DFT results

tetragonal zircon BiVO₄ by mBEEF → volume 14.4 Å³/atom [experimental value: volume 14.63 Å³/atom (diffraction)]
AgAuCuVTe₄ (P222, #16) by r2SCAN → formation energy -0.24 eV/atom